## ordered W0.5Mo0.5S0.5Se1.5 in Pm
PET-OMAD-S+D3(BJ) (machine-learned potential) results
volume: 18.2 Å³/atom

## WSnS4 in Pmmn, free-standing 2D crystal, number of layers: 1
optB86b-vdW results
remark: doubtful: it includes the strain energy of another functional's geometry
formation energy per atom: -0.37 eV per atom

## Fr2AgGaF6 in Fm-3m
EV93 results
computed maximum bandgap in the neighbourhood of the Fermi energy: 3.361 eV
computed HOMO-LUMO energy gap ΔE_HL: 3.361 eV

## La2Rh2Zn, (001) thin film, thickness: approx. 12 Å, indexing: ordered cell
HSE06 hybrid DFT results
mean density of states in a window of roughly ±0.2 eV centred on E_F: 0.483 states/eV per atom

## (1 0 0) CoPt2Ni surface in I4/mmm, 5.7 Å thin film
r²SCAN+rVV10 results
remark: doubtful: it includes the strain energy of another functional's geometry
surface formation energy: 2.57 J m⁻²

## (1 0 0) K2MnI5 surface in I4mm, 4.2 Å thin film
r²SCAN+rVV10 results
maximum site-projected spin moment: 4.089 μ_B

## (11-20) Y4RuCu2Zn surface in R-3m, 12.2 Å thin film
vdW-DF2 results
remark: doubtful: it includes the strain energy of another functional's geometry
surface formation energy: 0.94 J m⁻²

## TiMoS2Se2 in P3m1, point defect Br_S (next to 3 Ti), site fraction 1/8
r2SCAN meta-GGA results
remark: doubtful: it includes the strain energy of another functional's geometry
ΔE_sub: -0.14 eV

## ordered Y2Hf0.5Zr0.5O5 in P-1, point defect F_O (site 4 of 5), site fraction 1/20
r2SCAN meta-GGA results
lattice constant a: 5.482 Å
b lattice parameter: 6.528 Å
cell parameter along the c axis: 7.580 Å
mean distance between the dopant and its 3 nearest neighbours: 2.318 Å
ΔV_atom/V_atom: -0.831 %

## CaPdPtGe2 in I-4m2, neutral Pt vacancy, 25-atom cell
optB88-vdW results
mean density of states in a window of roughly ±0.4 eV centred on E_F: 0.511 states/eV per atom

## (0 1 0) B3NPAs surface in Cm, 8.9 Å thin film
optB88-vdW results
E_vac − E_VBM: 5.60 eV

## (1 0 1) CaGe3 surface in I4/mmm, 12.6 Å thin film
r2SCAN meta-GGA results
average nearest-neighbor distance: 2.693 Å
extent of the slab's atomic coordinates along the surface normal: 11.81 Å
smallest interatomic separation: 2.543 Å

## LiRaFeF6 in P312
r2SCAN meta-GGA results
computed E_g: 2.87 eV

## MgY3Ir2 in P4/mmm
r²SCAN+rVV10 results
volume: 22.3 Å³/atom

## Hf2AlSi2 in Immm
HISS results
mean density of states in a window of roughly ±0.2 eV centred on E_F: 0.320 states/eV per atom

## (11-20) RbNaTlBi surface in R3m, 5.3 Å thin film
TM results
CBM depth below vacuum: 1.77 eV

## HfO2 in Pmn2_1
HSE06 hybrid DFT results
volume: 10.9 Å³/atom
experiment: HfO2 (P21/c): volume 11.53 Å³/atom (diffraction)

## MgIn9Ga2 in P4/mmm
r2SCAN meta-GGA results
mean density of states in a window of roughly ±0.4 eV centred on E_F: 0.420 states/eV per atom

## (10-10) Ca2CdO3 surface in P-3m1, 11.7 Å thin film
HSE06 hybrid DFT results
computed minimum vertical band gap: 1.794 eV

## (1 0 0) Ba2TbNbO6 surface in I4/m, 8.9 Å thin film
GGA-PBEsol results
E_vac − E_VBM: 3.13 eV

## MnFe2Sn in R-3m, point defect Sn_Fe⁰, supercell size: 32 atoms, reference: pure elements
r2SCAN meta-GGA results
remark: doubtful: it includes the strain energy of another functional's geometry
formation enthalpy: 3.04 eV

## GeBrAt in P3m1
HSE06 hybrid DFT results
computed maximum bandgap in the neighbourhood of the Fermi energy: 2.388 eV
computed HOMO-LUMO energy gap ΔE_HL: 2.388 eV

## Sr2Ag3InGa4 in P-4m2, neutral Sr vacancy, 30-atom cell
r2SCAN meta-GGA results
average nearest-neighbor outward relaxation at the defect site: -0.013 Å
largest displacement magnitude among host-lattice atoms: 0.058 Å

## Zr5P2Se4 in C2/m
r²SCAN+D3(BJ) results
mean density of states in a window of roughly ±0.4 eV centred on E_F: 0.326 states/eV per atom

## HfTi3Bi2P2 in P3m1
r2SCAN meta-GGA results
mean density of states in a window of roughly ±0.2 eV centred on E_F: 0.348 states/eV per atom

## chalcopyrite AgAlS2 in I-42d, Ru substituting for Ag, 1 in 10
r2SCAN meta-GGA results
ΔE_sub: 2.18 eV

## MgIr2Sn2, (10-10) film, about 12 Å thick (on the ordered crystal's own axes), with Pt for the outermost Ir
mTASK results
mean density of states in a window of roughly ±0.2 eV centred on E_F: 0.342 states/eV per atom

## Ru2Rh in P-3m1, neutral Ru-on-Rh antisite, 54-atom cell
HSE06 hybrid DFT results
mean density of states in a window of roughly ±0.4 eV centred on E_F: 0.793 states/eV per atom

## MgCo in Fd-3m, Mn substituting for Co (site 1 of 2), 1 in 12
GGA-PBEsol results
remark: doubtful
mean density of states in a window of roughly ±0.4 eV centred on E_F: 0.980 states/eV per atom
spin polarisation of the electronic states near the Fermi level: 14.81 %
net μ_spin per cell: 0.381 μ_B
maximum site-projected spin moment: 2.313 μ_B

## KBiSe2 in R3m, point defect Vac_Bi⁰, supercell size: 28 atoms, reference: pure elements
PBEsol+D3 results
remark: doubtful: it includes the strain energy of another functional's geometry
formation enthalpy: 4.81 eV

## ordered Cs0.5Li0.5Cl in P4/nmm, point defect Se_Cl (6-fold site), site fraction 1/16
PBEsol+SOC results
net μ_spin per cell: 1 μ_B
maximum site-projected spin moment: 0.484 μ_B
largest magnitude of the atomic orbital moment μ_L: 0.441 μ_B

## K3ScH2F4 in C2/m
PET-MAD-S 1.6 (machine-learned potential) results
bulk modulus K: 28 GPa